Computed values

crystal & space group & case & expt. & functional & volume [A^3/atom] \\
\hline
BaLaAu & P6$_3$/mmc & - & - & r²SCAN+rVV10 & 32.0 \\
AcZn$_3$P$_3$ & Pnma & - & - & r²SCAN+rVV10 & 20.1 \\
La$_3$Au$_4$Ge$_4$ & Immm & - & - & DFT (r2SCAN) & 22.7 \\
ZrSe2S & P21/m & - & - & r²SCAN+rVV10 & 22.8 \\
SbO(PO4) & C2/c & - & volume = 12.35 Å³/atom (diffraction) & DFT (r2SCAN) & 12.5 \\
CIPS & Cc & - & - & DFT (LDA) & 19.4 \\
K2PtBr4 & P4/mmm & - & - & r²SCAN+rVV10 & 32.5 \\
B2 LiMg & Pm$\bar{3}$m & - & - & DFT (r2SCAN) & 20.2 \\
ThCr$_4$Al$_8$ & I4/mmm & - & - & DFT (LDA) & 14.9 \\
KLiBi$_2$O$_6$ & R3 & - & - & HSE06+D3 & 16.0 \\
ThBrF$_3$ & Pnma & - & - & r²SCAN+rVV10 & 17.1 \\
ReCo$_3$Si$_4$ & R3 & - & - & DFT (r2SCAN) & 11.7 \\
Pa3Te & Pm-3m & - & - & DFT (PBE) & 24.1 \\
CaCuAs & P4/nmm & - & - & DFT (r2SCAN) & 19.4 \\
KAs4O6Br & P6/mmm & - & volume = 17.91 Å³/atom (diffraction) & vdW-DF3-opt2 & 17.9 \\
RbTa2AsS2 & P63/mmc & no spin & - & r²SCAN+rVV10 & 19.5 \\
ThGe2 & P6/mmm & - & - & r²SCAN+rVV10 & 22.5 \\
Ag$_2$ZnBr$_4$ & Fd$\bar{3}$m & - & - & DFT (PBEsol) & 25.5 \\
Ac$_2$CoRu$_3$B$_4$ & C2 & - & - & DFT (r2SCAN) & 15.2 \\
ordered AuI$_{0.5}$Cl$_{0.5}$ & Cmme & - & - & r²SCAN+rVV10 & 28.2 \\
Zr$_3$Co$_2$RuSb$_3$ & I$\bar{4}$m2 & - & - & DFT (LDA) & 18.6 \\
potassium tetraiodozincate & P2$_1$/m & - & - & r²SCAN+rVV10 & 39.9 \\
ScMo6S8 & P-1 & - & - & DFT (r2SCAN) & 19.3 \\
chalcopyrite silver indium selenide & I$\bar{4}$2d & - & volume = 27.00 Å³/atom (diffraction) & r²SCAN+rVV10 & 27.6 \\